Calculated properties

vdW-DF-C09 run on WVSeSTe2 (P3m1), 2 + 2 superlattice finished: net spin moment = 0.1 μB/atom
MACE-MPA-0 (machine-learned potential) run on intermetallic MgAu3 (P6_3/mmc, No. 194) finished: volume per atom = 18 Å3/atom [experiment: MgAu3 (Cmcm): volume 16.92 Å³/atom (diffraction)]
PBEsol run on CoPdNi (P3m1) finished: ΔE_f = 0.1 eV atom⁻¹
PBE run on ordered Cd0.25Mg0.25Zn0.5Se0.5S0.5 (P-42m, No. 111), 2/2 SL finished: ΔE_f = -0.8 eV atom⁻¹